DFT results

| crystal | space group | system | observed | method | remark | result |
|---|---|---|---|---|---|---|
| K3ClBr2 | P-3m1 | pressure: 1 GPa | - | r2SCAN | without LO-TO splitting | highest phonon wavenumber at q = 0 (without LO–TO splitting) 180 1/cm |
| delafossite PdCoO2 | R-3m | - | Debye temperature = 340 K (in the basal plane, from in-plane resistivity) | r2SCAN | - | C33 604.2 GPa; C44 61.60 GPa; νH 0.320; polycrystalline longitudinal sound velocity 6.688 km s⁻¹; isotropic aggregate VS 3.444 km s⁻¹; Debye temperature from elastic constants 528.2 K |
| LuCoPO | P4/nmm | (001)-plane biaxial strain: -1.5% | - | PBEsol | - | total magnetic moment per atom 0.1 μB per atom |
| BiGaO3 | Cm | - | - | r²SCANh+SOC | - | calculated band gap 3.2 eV |
| Ba10CaLa | I4/mmm | (100)-plane biaxial strain: -1% | - | HSE06 | - | average volume per atom 62 Å3/atom |
| Hf2TaCN2 | I4mm | - | - | MS2 | - | density of states within about 0.2 eV of the Fermi energy 0.266 states/eV per atom |
| Ca5AsP7 | Cm | - | - | r2SCAN | - | formation enthalpy -1.1 eV/atom |
| Ra2ZrSnO6 | Fm-3m | (001)-plane biaxial strain: +2% | - | PBEsol | without LO-TO splitting | highest phonon wavenumber at q = 0 (without LO–TO splitting) 709 1/cm |
| Au2SiS3 | Cmc21 | - | - | r²SCAN+D3(BJ) | - | average volume per atom 22 Å3/atom |
| cadmium silicon phosphide chalcopyrite | - | +1.5% uniaxial strain parallel to [100] | - | BLYP | - | lowest zone-center optical phonon frequency (negative if imaginary) 65.64 1/cm |
| FeAs2 | Pnnm | at 4 GPa | FeAs2 (Pnnm) at ambient pressure: Debye temperature = 510 K (single crystal, calorimetric, specific heat) | r2SCAN | - | Debye temperature from elastic constants 558.2 K |
| K3Ag2AuF6 | C2/m | - | - | HISS+SOC | - | calculated band gap 4.7 eV |
| Ba3In2O6 | I4/mmm | - | band gap = 2.8 eV (tetragonal, powder) | HSE06 | - | calculated band gap 2.1 eV |
| Cu2Si | P-62m | - | - | AM05 | - | lowest zone-center optical phonon frequency (negative if imaginary) 106.7 1/cm |
| CaSiF6 (calcium hexafluorosilicate) | Fm-3m | at the lattice parameters of CaTiF6 | - | PBEsol | - | lowest zone-center optical phonon frequency (negative if imaginary) 87.64 1/cm; average high-frequency dielectric constant 1.785; directionally averaged long-wavelength refractive index 1.336; optical anisotropy Δn (ne − no) 0.000 |
| WMn2Pt | P4/mmm | - | - | WC | - | total magnetic moment per atom 0.5 μB per atom |
| Ag4CuAu3P4 | I-42m | - | - | MACE-MPA-0 (machine-learned potential) | - | average volume per atom 18 Å3/atom |
| ordered Cd0.5Hg0.5S | Pmn21 | - | - | HSE06 | - | calculated band gap 1.2 eV |
| HfZr3Hg2 | P4mm | - | - | PBEsol | - | formation enthalpy -0.2 eV/atom |
| Rb4AuBr3 | Cmmm | at the lattice parameters of Cs4AuBr3 | - | HSE06 | - | lowest zone-center optical phonon frequency (negative if imaginary) 27.50 1/cm |
| Zr2AuAg | Cmmm | - | - | r2SCAN | - | ρ 10.38 g/cm³; average nearest-neighbor distance ⟨dNN⟩ 3.012 Å; lattice parameter along the a axis 6.069 Å; unit cell dimension b 8.439 Å; lattice parameter c 3.044 Å; ⟨dNN⟩ (Ag site, 12-fold coordination) 3.021 Å |
| Zn2ScGa3O8 | R-3m | - | - | DSH | - | calculated band gap 5.7 eV |
| MnFe5 | F-43m | at 5 GPa | - | HSE06 | - | calculated band gap 0.0 eV |
| spinel nickel germanate | - | (001) in-plane biaxial strain of +2%, no out-of-plane cell relaxation | - | optB86b-vdW | - | total magnetic moment per atom 0.6 μB per atom |
| Ga3AlPAs3 | Amm2 | - | - | GFN1-xTB (tight binding) | without LO-TO splitting | highest phonon wavenumber at q = 0 (without LO–TO splitting) 328 1/cm |
| MnZnGe | P4/nmm | - | - | HISS | not the ground state | density of states within about 0.2 eV of the Fermi energy 0.254 states/eV per atom; spin polarisation near the Fermi level -5.40 %; largest atomic spin magnetic moment 4.290 Bohr magnetons |
| MgZnSeTe | R3m | (0001)-plane biaxial strain: -1.6% | - | r2SCAN | - | strain energy Es 4.802 meV per atom; mean in-plane stress (negative in compression) -1.729 GPa |
| Rb2TaNbS6 | Imm2 | - | - | HISS+SOC | - | reciprocal of the direction-averaged inverse hole effective mass 0.872 m₀ |
| ScYN2 | P4/nmm | - | - | PBEsol | - | bulk modulus K 183 GPa |
| InSbO3 | R3m | - | - | r2SCAN | - | me* 0.47 m₀ |
| HfZrSnTe6 | P312 | - | - | rVV10 | - | lowest zone-center optical phonon frequency (negative if imaginary) 33.02 1/cm |
| ScCoNiB2 | I-4m2 | - | - | WC | - | formation enthalpy -0.7 eV/atom |